Computed values

## Hf3Sn (Cmcm)
PBEsol results
V/N: 20.9 Å³/atom

## TiGaH6 (R-3m)
SevenNet-0 (machine-learned potential) results
V/N: 5.9 Å³/atom

## Ca2Ir3As4 (P4mm), +1.5% uniaxial strain along [001]
r2SCAN results
V/N: 19.2 Å³/atom

## Co4In3Ge (P4/mmm), at 10 GPa
PBEsol results
V/N: 13.1 Å³/atom

## ordered Ba0.5Ca1.5SnSb2 (C2), at 1 GPa
SevenNet-l3i5 (machine-learned potential) results
V/N: 31.2 Å³/atom

## FeAl5 (P-62m), spins alternating (10-11) planes
r2SCAN results
V/N: 14.3 Å³/atom

## Cd4ZnHgS6 (P1)
Stillinger-Weber (force field) results
V/N: 24.0 Å³/atom

## ordered BeSiP1.5As0.5 (C2)
r2SCAN results
V/N: 17.2 Å³/atom

## HfTaV2Ge2 (P4mm)
PET-OMAD-S (machine-learned potential) results
V/N: 15.5 Å³/atom

## EuAgAl3 (I4mm)
r2SCAN results
V/N: 20.9 Å³/atom

## Nb3Cu (Pm-3n)
PET-OMat-S (machine-learned potential) results
V/N: 16.9 Å³/atom

## C34H30N4S2 (P-1)
LDA results
V/N: 8.8 Å³/atom
experiment: volume = 10.35 Å³/atom (293 K, diffraction)

## Al5N3P2 (I4/mmm)
PBEsol results
V/N: 11.8 Å³/atom

## V2MoO8 (C2/m), at 6 GPa
HSE06 results
V/N: 11.9 Å³/atom
experiment: V2MoO8 (Cmm2) at ambient pressure: volume = 13.18 Å³/atom (diffraction)

## Ti5Al (Cmmm)
EAM (force field) results
V/N: 17.3 Å³/atom

## 1T-niobium disulfide
rev-vdW-DF2 results
V/N: 18.9 Å³/atom